Simulation summary

According to r2SCAN+rVV10, GeGa2Te4 [R-3m, rhombohedral] (under uniaxial strain of +3% in the [0001] direction) has a calculated band gap of 0.00 eV. According to DFT-PBEsol, Nb3WO8 [C2/m, monoclinic] has an enthalpy of formation of -2.47 eV per atom. At the HSE06@PBE level, Zn2SSe [Cm] shows a calculated band gap of 2.79 eV. According to HSEsol, TiNbO4 [I41/a] has a calculated band gap of 0.00 eV. At the MACE-MPA-0 (machine-learned potential) level, Ga2AlPAs2 [P3m1, trigonal] shows a minimum optical phonon frequency ω_min at the Γ point (imaginary modes negative) of 57.82 cm^-1. At the HSE06@PBE level, Hf3ZrSe8 [Amm2] shows a calculated band gap of 0.93 eV. At the PET-OMAD-S (machine-learned potential) level, double perovskite Cs2AgSbCl6 [Fm-3m, cubic] (under uniaxial strain of -2% in the [001] direction) shows an E_strain of 1.411 meV atom⁻¹ and a uniaxial stress σ (positive in tension) of -0.796 GPa. At the optB88-vdW level, GeBi2Te4 [R3m, rhombohedral] shows a directional harmonic mean hole mass ⟨1/m_h*⟩⁻¹ of 0.292 m_0. At the DFT-PBEsol level, SnSi4Ge5 [I-4m2, tetragonal] (under uniaxial strain of -0.5% in the [110] direction) shows a cell length a of 3.987 Å, a c lattice constant of 28.30 Å, a crystallographic density D_x of 4.387 g cm⁻³, a ⟨d_NN⟩ of 2.427 Å, a minimum first-shell distance around Sn of 2.580 Å and a maximum first-shell bond length around tin of 2.580 Å. At the DFT-PBE level, rutile TiO2 [P42/mnm] shows a volume of 10.7 Å³ per atom. As measured, it has a volume of 10.41 Å³/atom (diffraction). At the DFT-PBEsol level, HfZr3Ti2N6 [Amm2] (remark: doubtful: it includes the strain energy of another functional's geometry) shows an enthalpy of formation of -1.91 eV per atom. According to DFT-PBEsol, Y3TiO6 [P-62m, hexagonal] (under biaxial strain of +0.75% in the (0001) plane) has a volume of 16.9 Å³ per atom.